DFT results

formula; symmetry; system; method; remark; volume [Å³ per atom]; expt.
PbHfSb2S2; P4mm; -; PET-MAD-S 1.6 (machine-learned potential); -; 24.6; -
HfSiO4; Ima2; -; LDA; -; 24.6; HfSiO4 (I41/amd): volume 10.73 Å³/atom (diffraction)
Al4CuRh; P4/mmm; at 9 GPa; PBEsol; -; 15.2; -
cubic lanthanum aluminate; -; -1% uniaxial strain along [001]; PBE+D3; -; 10.9; unstrained LaAlO3 (Pm-3m): volume 11.11 Å³/atom (diffraction)
VTi3O6; R3; -; MACE-MPA-0 (machine-learned potential); -; 10.7; -
Au4Ru; R-3m; -; SevenNet-0 (machine-learned potential); -; 17.1; -
B2 rubidium iodide; -; +1% biaxial strain in the (001) plane; PBE; -; 46.1; unstrained RbI (Fm-3m): volume 49.21 Å³/atom (diffraction)
CBTSe; Ama2; -; PET-OMAD-S (machine-learned potential); -; 25.7; volume 26.37 Å³/atom (298 K, diffraction)
HfAlCrN3; I4mm; -; BLYP; -; 10.4; -
SnZnPAs; I2_12_12_1; -1% biaxial strain in the (001) plane; MACE-MPA-0 (machine-learned potential); -; 24.5; -
TiZrHf2S8; Pmm2; at 4.5 GPa; PBEsol; -; 18.5; -
MoVTi2Si8; C222; -; PET-MAD-S 1.6 (machine-learned potential); -; 13.3; -
SiGe; I212121; -; LDA; -; 20.6; -
CrZrN2; R-3m; -; LDA; -; 9.8; -
AlGaAsSb; P3m1; -; PBEsol; -; 25.7; -
ordered GeS0.5Te0.5; Cm; -; MACE-MPA-0 (machine-learned potential); -; 24.8; -
BST50; I4mm; +1% biaxial strain in the (100) plane; PET-OMat-S (machine-learned potential); -; 13.1; -
MnInF4; I4/mcm; -; PBE+U; -; 16.2; -
V2Ca2O5; Pbam; -2.4% uniaxial strain along [100]; PBE; not the ground state; 11.8; -
CsCaI2Br; Pmmm; -1% biaxial strain in the (001) plane; RPBE; -; 47.6; -
TiHfSO; P3m1; -; PBEsol; -; 13.0; -
Sn2ZrHfPb4O12; Amm2; +1% biaxial strain in the (100) plane; PBEsol; -; 14.2; -
fluorite PrO2; -; at 4 GPa; r²SCAN; -; 12.9; PrO2 (Fm-3m) at ambient pressure: volume 13.08 Å³/atom (diffraction)
BiSbS3; C2; +1.2% biaxial strain in the (100) plane; PBE; -; 29.3; -